Calculated properties

Task: estimate the GGA-PBEsol result for lead cadmium sulfide (PbCd3S4) (Cm) (+1% biaxial strain in the (100) plane).
Answer: average volume per atom 25.5 Å3/atom

Task: estimate the optB86b-vdW result for ZnInGaHfN4 (Pm).
Answer: average volume per atom 13.6 Å3/atom

Q: What does r²SCAN give for ordered Ba0.5Sr0.5ScS3 (Cm)?
A: The average volume per atom is 26.0 Å3/atom.

Q: What does optB88-vdW give for TiNiCo4 (F-43m)?
A: The average volume per atom is 11.8 Å3/atom.

Experimentally, unstrained Mo (Im-3m) has a volume of 15.59 Å³/atom (diffraction).
Task: estimate the EAM (force field) result for molybdenum (+0.8% biaxial strain in the (111) plane).
Answer: average volume per atom 15.8 Å3/atom

Task: estimate the r2SCAN+rVV10 result for ZrMoSeTe3 (P3m1).
Answer: average volume per atom 27.0 Å3/atom

Task: estimate the GGA-PBEsol result for CaPtAs2O8 (C2/m).
Answer: average volume per atom 13.0 Å3/atom

In the lab, Ru2Ge3 (P-4c2) at ambient pressure shows a volume of 14.76 Å³/atom (diffraction).
Task: estimate the HSE06 result for tetragonal Ru2Ge3 (at 12 GPa).
Answer: average volume per atom 14.2 Å3/atom